DFT results

1. Ba₂Ga₃Si [P6̄m2, hexagonal]: SevenNet-l3i5 (machine-learned potential) bulk modulus B0 39 GPa
2. YSc₂N₃ [Pmmn, orthorhombic]: PBEsol bulk modulus B0 195 GPa
3. Sr₂Zn₆Ga₃ [P6̄2m, hexagonal]: PBEsol bulk modulus B0 56 GPa
4. ordered Al₀.₃₇₅Ga₀.₆₂₅As₀.₈₇₅Sb₀.₁₂₅ [Pm, monoclinic]: MACE-MPA-0+D3(BJ) (machine-learned potential) bulk modulus B0 74 GPa
5. Ba₂YO₃F [P4/nmm, tetragonal]: BLYP bulk modulus B0 75 GPa
6. ordered In₀.₆Al₀.₄P₀.₆Sb₀.₄ [Cm, monoclinic]: PBEsol bulk modulus B0 61 GPa
7. LaIrGeN [P4/nmm, tetragonal]: PBEsol bulk modulus B0 157 GPa
8. MgHg₅SeTe₅ [Cm, monoclinic]: PBEsol bulk modulus B0 42 GPa
9. Rb₃TiCl₆ [R3̄, rhombohedral]: PET-OMat-S (machine-learned potential) bulk modulus B0 14 GPa
10. CsCaMnCl₆ [C2, monoclinic]: PET-OMat-S (machine-learned potential) bulk modulus B0 12 GPa
11. Ni₃Sb [I4/mmm, tetragonal]: PBEsol bulk modulus B0 191 GPa
12. CdPbO₃ [R3̄, rhombohedral]: MACE-MPA-0 (machine-learned potential) bulk modulus B0 115 GPa
13. W₂TiSiC₄ [P3m1, trigonal]: PBEsol bulk modulus B0 219 GPa
14. Ir₂PbGe [Pmc2₁, orthorhombic]: PET-OMAD-S (machine-learned potential) bulk modulus B0 146 GPa
15. Cu₃AlGa₂Te₆ [P31m, trigonal]: PET-OMat-S (machine-learned potential) bulk modulus B0 45 GPa
16. YRhAl5 [P4/mmm]: HISS bulk modulus B0 105 GPa
17. AgGaTe2 [I-42d]: PBEsol bulk modulus B0 50 GPa; vs measured: bulk modulus = 41.21 GPa (powder)
18. ordered Zn₀.₅Cd₀.₅SnSb₂ [I4̄, tetragonal]: PBEsol bulk modulus B0 45 GPa
19. AgBO2 [I-42d]: PBEsol bulk modulus B0 208 GPa
20. Ta₃Ag₂ [I4/mmm, tetragonal]: PET-MAD-S 1.6 (machine-learned potential) bulk modulus B0 148 GPa
21. In4Al2P2SbAs3 [Pm]: PET-OMAD-S (machine-learned potential) bulk modulus B0 57 GPa
22. MgBeSi₂As₃P [P1, triclinic]: PET-OMAD-S (machine-learned potential) bulk modulus B0 72 GPa
23. LaNiGa [P63/mmc]: PET-OMat-S (machine-learned potential) (remark: doubtful: it relaxed to a cell whose proportions differ from the given one's by over 8%) bulk modulus B0 71 GPa
24. Cr₈Rh [I4/mmm, tetragonal]: PET-OMat-S (machine-learned potential) bulk modulus B0 209 GPa